According to DFT-r2SCAN, the (101) face of Tm₃Pt₃Ga₈ (Immm) has a WF of 3.94 eV.

At the DFT-r2SCAN level, La8Cr3TiRu4O24 (P-1) shows a mass density of 7.14 g/cm3, an energy above the lowest-energy combination of other phases of 47 meV/atom, a cohesive energy of the solid of 6.34 eV per atom and a N(EF) of 0.26 per eV per atom.

At the DFT-r2SCAN level, Mg₂Ir₅AlB₂ (P4/mbm) shows a mass density of 13.66 g/cm3, an energy above the lowest-energy combination of other phases of -55 meV/atom, a cohesive energy of the solid of 6.17 eV per atom and a N(EF) of 0.25 per eV per atom.

At the HSE06, as a correction to r2SCAN+rVV10 level, the (112̄0) face of BaSnF₆ (R3̄) (against: CdTe) shows an E_vac − E_VBM (HSE06) of 11.20 eV and a HSE06 electron affinity of 3.63 eV.

At the HSE06+D3 level, SrLaPTe (P4/nmm) shows a theoretical minimum vertical gap between the valence and conduction bands of 0.64 eV, a mass density of 5.25 g/cm3 and an energy above the lowest-energy combination of other phases of 104 meV/atom.

At the r2SCAN+rVV10 level, Cs₂Sr₃Ti₄O₁₁(OH)₂ (Fmm2) shows a mass density of 4.95 g/cm3 and a cohesive energy of the solid of 5.80 eV per atom.

At the DFT-HSE06 level, GaTaO3 (Pm-3m) shows an E_form of -2.15 eV per atom.

According to r2SCAN+rVV10, CdIr₂Se₄ (Fd3̄m) has a volume of 21.8 Å3/atom.

At the r2SCAN+rVV10 level, the (0001) face of CsNaTl₆Sr₁₂O₁₆ (P3m1) shows a surface energy of 0.14 J/m2.

At the DFT-r2SCAN level, TiTa₂S₆ (P6₃/mcm) (remark: the magnetic order is undecided) shows a maximum magnetic moment on an individual atom of 0.47 μB, a Js of 0.00 T, a spin polarization ratio at the Fermi energy (absolute value) of 0.00 % and an energy by which FM order is favored over the best competing order of -1 meV per magnetic atom.

According to r2SCAN+rVV10, Cs₃Ga₇Ge₆As₄ (F4̄3m) has a net magnetization of 0.00 μB/atom.

At the RPBE level, antiperovskite Ni₃CuN (compare: elements) shows a volume V from the Hammer–Hansen–Nørskov functional (RPBE) of 10.76 Å3/atom, an energy of formation E_f at the RPBE level of 0.067 eV per atom and a largest magnetic moment on any atom in GGA-RPBE of 0.25 μB.

At the DFT-r2SCAN level, the (010) face of Na₄Al₃HSi₃O₁₄ (Cc) (remark: perhaps lowered by a distortion) shows a surface energy of 1.49 J/m2.

At the DFT-r2SCAN level, InZr₂AsS₂ (P3̄m1) shows an E_form of -1.26 eV per atom.

According to DFT-r2SCAN, Pd₃Bi₂S₂ (I2₁3) has an E_form of -0.39 eV per atom.

At the DD-r2SCANH level, SmOCl (P4/nmm) (remark: 4f levels left out) shows a theoretical bandgap of 7.22 eV. Experimentally, SmOCl (P4/nmm) has an optical gap of 4.74 eV (tetragonal layered, DyOCl-type, powder, diffuse reflectance spectroscopy).

At the r2SCAN+rVV10 level, Mg₂₅SnSe₂₇ (I4mm) (anion: Se) shows a hydrolysis energy (forming H₂Se) of -0.40 eV per H₂O.

At the HSE06+D3 level, Cs₄Li₃MgSbTe₃ (P2₁/m) shows an E_form of -1.12 eV per atom.

According to DFT-r2SCAN, Y₃BiO₆ (Ia3̄) has a bulk modulus K of 143 GPa.

At the DFT-r2SCAN level, the (0001) face of La₅Sm₃O₁₂ (P3m1) shows a surface energy of 0.90 J/m2.

At the DFT-r2SCAN level, Sc12AlSe16 (P-4m2) shows an elastic shear modulus of 44 GPa and an elastic modulus (E) of 108 GPa.

At the DFT-HSE06 level, pyrochlore AgSbO₃ shows a theoretical minimum vertical gap between the valence and conduction bands of 2.12 eV and a theoretical band gap including spin-orbit coupling of 2.00 eV. In experiments on it, the optical gap is 2.3 eV (at room temperature, by spectroscopic ellipsometry, on a polished pressed pellet).

According to RPBE, the (101̄0) face of Ir₃Pd₁₃Sb₁₆ (P3̄m1) (remark: on the second side of (10−10), next to Ir) has an E_ads(dissociated CH₄, adjacent fragments, RPBE) of 1.21 eV.

According to rev-vdW-DF2, KNa3Pt4As4S8 (P1) has a mass density of 5.34 g/cm3 and an energy above the lowest-energy combination of other phases of 16 meV/atom.